VSn2PtS8 (space group P-3m1), spins ferromagnetic; rev-vdW-DF2; V/N: 20.5 Å^3/atom
Sc-Pt-Au-Cu compound ScPtAuCu (space group Pmmm), +1.5% biaxial strain parallel to (001); r²SCAN; calculated VBM–CBM gap: 0.00 eV
Pd-Cd compound Pd₇Cd (space group Fm-3m); GFN1-xTB (tight binding); V/N: 15.9 Å^3/atom
Ag-Al compound Ag₇Al (space group I4/mmm); r²SCAN; heat of formation: -0.02 eV atom⁻¹
Ca-Pd-Sn compound CaPdSn₂ (space group Cmcm); HSE06; heat of formation: -0.69 eV atom⁻¹
LuCu2Ni2In (space group P-4m2); r²SCAN; density: 10.24 g cm⁻³; mean nearest-neighbour distance: 2.599 Å; cell parameter a: 4.970 Å; c-axis lattice parameter: 7.016 Å; mean bond length between the Lu site and its 16 nearest neighbours: 2.945 Å
ordered Zr₀.₁₂₅Ti₀.₈₇₅S (space group P-6m2); r²SCAN (remark: doubtful: the average over energy may be far from the value at the Fermi level itself, and can even change the other way); density of states within about 0.4 eV of the Fermi energy: 0.258 states/eV per atom
hafnium tin platinum selenide HfSnPtSe₆ (space group R3), P = 2 GPa; HSE12; calculated VBM–CBM gap: 1.38 eV
MnN₂Se₂ (space group P-3m1), +3% biaxial strain parallel to (0001); r2SCAN+rVV10; calculated VBM–CBM gap: 0.19 eV
nickel nitride Ni₈N (space group Fm-3m), +1.5% [001] uniaxial strain; rMS-RPBEl; net magnetic moment μ: 0.36 Bohr magnetons per atom
gold vanadium sulfide AuVS₂ (space group R-3m), P = 5 GPa; PBEsol; calculated VBM–CBM gap: 0.00 eV
Ir-Pt-Ag-Al compound IrPt₂AgAl₄ (space group Pmmm); MACE-MPA-0 (machine-learned potential); K0: 186 GPa
hafnium sulfide HfS₃ (space group P2₁/m), +0.5% [010] uniaxial strain; SCAN0; calculated VBM–CBM gap: 2.87 eV [experimental value: unstrained HfS3 (ZrSe3 type, P21/m): optical gap 1.95 eV (diffuse reflectance spectroscopy)]
ordered Sn₀.₅Si₃.₅C (space group Imm2); HSE06; density of states within about 0.2 eV of the Fermi energy: 0.159 states/eV per atom
rock-salt CaO (space group Fm-3m), -2.4% [110] uniaxial strain; r2SCAN+rVV10; V/N: 13.6 Å^3/atom [experimental value: unstrained CaO (Fm-3m): volume 13.97 Å³/atom (293 K, diffraction)]
SnClI (space group Pnma); rVV10; electron band mass: 0.45 mₑ
Fe-Co-Rh compound Fe₅CoRh₂ (space group I4/mmm), -1.5% biaxial strain parallel to (001); LDA; V/N: 11.6 Å^3/atom
CdI2-type HfSe₂, -1.5% [0001] uniaxial strain; rev-vdW-DF2 (remark: doubtful: the gap is so narrow that the bands may be inverted); harmonic average of the effective mass of holes over crystal directions: 0.387 mₑ
ordered Ga₀.₇₅Al₀.₂₅As (space group P3m1); PBEsol; heat of formation: -0.34 eV atom⁻¹
strontium vanadium fluoride SrVF₆ (space group R-3m), AFM, alternating (0001) planes; HSE06; net magnetic moment μ: 0.00 Bohr magnetons per atom
Na2CN2 (space group C2/m); r²SCAN; electron band mass: 0.69 mₑ
Ca-Li-Ga-Al compound Ca₂LiGa₃Al₄ (space group P-4m2), lattice parameters set to Ca₂CuGa₃Al₄ values; HSE06; calculated VBM–CBM gap: 0.00 eV
ZnGa₂S₂TeSe (space group P1); HSE06+BSE; median optical transition energy: 5.131 eV
In₅GaP₄Sb₂ (space group Pmm2); r²SCAN (remark: doubtful: the gap is so narrow that the bands may be inverted); harmonic average of the effective mass of holes over crystal directions: 0.075 mₑ
copper oxide CuO₂ (space group R-3m); rev-vdW-DF2; density of states within about 0.2 eV of the Fermi energy: 0.927 states/eV per atom; average Fermi velocity: 2.198 10⁵ m/s
ordered Ba₀.₅Sr₀.₅O (space group P-6m2), -1% [11-20] uniaxial strain; PET-MAD-S 1.6 (machine-learned potential); V/N: 18.6 Å^3/atom
sodium thallium niobium oxide Na₂TlNbO₄ (space group I-42m), +2% biaxial strain parallel to (110); LDA; electron band mass: 0.63 mₑ
Ti3Pd3Si2Ge (space group P-6); HSE06; calculated VBM–CBM gap: 0.00 eV
zirconium tin selenide Zr₂SnSe₆ (space group P-31m); r2SCAN+D3(BJ); heat of formation: -1.14 eV atom⁻¹
RbScGaF7 (space group Amm2), -2.4% uniaxial strain along [001]; r²SCAN; V/N: 13.3 Å^3/atom
Nb-Co-Al compound Nb₂Co₄Al₃ (space group P-3m1); SevenNet-l3i5 (machine-learned potential); stiffness matrix element C11: 275.8 GPa; stiffness matrix element C12: 151.7 GPa; stiffness matrix element C13: 130.0 GPa; stiffness matrix element C33: 318.9 GPa; stiffness matrix element C44: 25.15 GPa
AlSe (space group I4/mmm); PBEsol; V/N: 19.7 Å^3/atom